Computed values

monoclinic TiTeSe2 [Pm], uniaxial [100] strain of +3.6%, laterally clamped by r2SCAN+D3(BJ) (remark: doubtful) => maximum first-shell bond length around titanium 3.261 angstrom
TaNb2Mo8 [C2/m], -1% biaxial strain in the (001) plane by r2SCAN => atomic volume 16.1 Å3/atom
rhombohedral ZnInPTe [R3m] by PBEsol => effective mass of electrons 0.05 m_e
cubic KBaP [F-43m], biaxially strained by +2.4% in the (110) plane by AM05 => theoretical E_g 1.08 eV
orthorhombic YGa [Cmcm], -2% uniaxial strain parallel to [100] by PBEsol => atomic volume 23.0 Å3/atom; vs experiment: unstrained YGa (Cmcm): volume 23.79 Å³/atom (diffraction)
rhombohedral RbPbBr3 [R-3c] by HSE06 => atomic volume 40.0 Å3/atom
trigonal TiTaGaC [P-3m1], constrained to the HfTaGaC lattice by r2SCAN => mean NN distance 2.366 angstrom, average of the 3 shortest interatomic distances from the Ti site 2.167 angstrom
cubic Pd6Cu2B [Fm-3m] by mBEEF => ΔE_f -0.18 eV/atom